First-principles data

## SC16 GaAs in Pa3̄, #205
Tersoff (force field) results
V/N: 20.9 Å3/atom
expt.: GaAs (F-43m): volume = 22.59 Å³/atom (diffraction)

## Ba3Zr2S7 in I4/mmm
SevenNet-0 (machine-learned potential) results
formation energy per atom: -1.88 eV per atom

## HfZrSe4, sheet
HSE06@PBE results
ionization potential: 6.07 eV

## Pt₃Ti₃GeSi₂ in P6̄2m, #189, under biaxial strain of +2% in the (0001) plane
PBEsol results
V/N: 15.2 Å3/atom

## NbRuAgAl in F-43m
PET-OMAD-S (machine-learned potential) results
incompressibility: 176 GPa

## ordered InP₀.₈₇₅As₀.₁₂₅ in R3, #146
PBE+D4 results
V/N: 23.5 Å3/atom

## 2H-WSSe in P63mc, +1.8% shear strain between [0001] and [11-20]
PET-OMat-S+D3(BJ) (machine-learned potential) results
strain energy: 0.277 meV per atom
shear stress: 0.269 GPa

## MoSSe in P3̄m1, #164
PBE+D3(BJ) results
a-axis lattice constant: 3.212 angstrom
c lattice constant: 12.41 angstrom
mass per unit volume: 6.200 g/cm3
nearest-neighbor distance averaged over all atoms: 2.444 angstrom
shortest Mo–neighbor distance in the first coordination shell: 2.405 angstrom
longest Mo–neighbour distance in the first coordination sphere: 2.523 angstrom

## YP in Fm-3m, on the lattice of YAs
MACE-MPA-0 (machine-learned potential) results
incompressibility: 57 GPa

## NiAs-type CrSe in P63/mmc
CHGNet 0.3.0 (machine-learned potential) results
remark: not the ground state
V/N: 19.3 Å3/atom
expt.: volume = 17.69 Å³/atom (diffraction)

## TaCsS₃ in P6₃mc, #186, at the lattice parameters of CsTaSe₃
PBEsol results
theoretical VBM–CBM gap: 0.48 eV

## Al₂GaInN₄ in P4̄2m, #111, under +6.75% shear between [110] and [001]
r2SCAN+D3(BJ) results
theoretical VBM–CBM gap: 2.30 eV